DFT results

r2SCAN gives Cs2HgGeSe4 in I-4 a volume per atom of 34.8 Å3/atom.
PBEsol predicts that AlNaS₂ in C2/c, #15 (fixed InAlS₂ cell) (remark: without LO-TO splitting) has a highest Γ-point phonon frequency of 500 cm-1.
PBEsol gives ordered Si₀.₅Ge₀.₅ in P6₃mc, #186 (under biaxial strain of +0.5% in the (101̄0) plane) (remark: without LO-TO splitting) a highest Γ-point phonon frequency of 403 cm-1. Measurements on Si0.5Ge0.5 (diamond-type random alloy, Fd-3m) find a highest zone-centre phonon of 490 cm⁻¹ (film, 300 K, Raman scattering).
vdW-DF3-opt2 predicts that W₂Hf₃ in R3̄m, #166 has a volume per atom of 18.9 Å3/atom.
rVV10 gives PdSe₂ in P2₁/c, #14 (under biaxial strain of -2% in the (001) plane) a wavenumber of the lowest-lying optical phonon at the Brillouin zone centre (negative if imaginary) of 69.08 cm-1.
vdW-DF3-opt1 gives GaO in Imm2, #44 (uniaxial strain ε = +0.5% along [010]) a theoretical electronic band gap of 1.49 eV.
HSE06 gives Ga3BP4 in R3m (at 20 GPa) a theoretical electronic band gap of 1.12 eV.
rSCAN gives ordered Cd₀.₇₅Hg₀.₂₅SbAs₀.₂₅P₀.₇₅ in Cm, #8 (remark: doubtful: it includes the strain energy of another functional's geometry) an E_f of 0.16 eV/atom.
LDA predicts that SnCdMgS₃ in P3m1, #156 has a volume per atom of 19.8 Å3/atom.
PBEsol gives PtCaN in P4₂/mmc, #131 a bulk elastic modulus of 118 GPa.
r2SCANh+SOC predicts that AlGa₂B₂P₅ in Cm, #8 has a theoretical electronic band gap of 1.29 eV.
r2SCAN+rVV10 gives AgCoV₄ in P4/mmm, #123 an electronic DOS in a window of about ±0.2 eV centered on the Fermi energy of 1.053 states/eV per atom.
r2SCAN predicts that Cs5NaH4F2 in Cmmm has a volume per atom of 28.4 Å3/atom.
r2SCAN predicts that Al₂CaS₄ in I422, #97 has an E_f of -1.62 eV/atom.
PBEsol+SOC predicts that IrNbMoTi in F4̄3m, #216 has an electronic DOS in a window of about ±0.2 eV centered on the Fermi energy of 0.641 states/eV per atom and an average vF of 2.666 10⁵ m/s.
r2SCAN predicts that Nb₂Zr₂CN in P3m1, #156 (fixed Ta₂Nb₂CN cell) has an electronic DOS in a window of about ±0.2 eV centered on the Fermi energy of 0.513 states/eV per atom.
PBEsol gives Al₂TaTi₃N₂ in P3m1, #156 an elastic stiffness constant C33 of 322.4 GPa, an elastic stiffness constant C44 of 141.2 GPa, a VRH Poisson's ratio of 0.220, a vL (polycrystal) of 7.287 km/s, a speed of sound (shear waves, polycrystal) of 4.364 km/s and a Debye temperature from elastic constants of 610.2 K.
r2SCAN gives SnSc₄O₈ in C2/m, #12 (remark: without LO-TO splitting) a highest Γ-point phonon frequency of 757 cm-1.
PBEsol predicts that Sn₂Co₂LaB in P4/mmm, #123 (remark: doubtful: it relaxed to a cell whose proportions differ from the given one's by over 8%) has a volume per atom of 16.8 Å3/atom.
M08-SO gives Ti2SnO6 in P-31m a theoretical electronic band gap of 6.77 eV.
GW (G₀W₀@PBE) gives Au₂InAsS₄ in P1, #1 (fixed InAu₂AsSe₄ cell) a theoretical electronic band gap of 1.98 eV.
HSE06 predicts that ScCoIr2B2 in Cccm (-1% biaxial strain in the (010) plane) has a volume per atom of 11.8 Å3/atom.
PBEsol predicts that RuB in P6̄m2, #187 has a ρ(300 K) of 6.2 uOhm cm.
r2SCAN+D3(BJ) gives Pt₂TaSe₂S₃Te in Cm, #8 an electronic DOS in a window of about ±0.4 eV centered on the Fermi energy of 0.249 states/eV per atom, a highest Gamma-point phonon wavenumber of the calculated cell of 384.1 cm-1 and a ΔH_mix relative to TaPt₂Se₅Te (Cm) and TaPt₂S₅Te (Cm) of -29.90 meV per atom.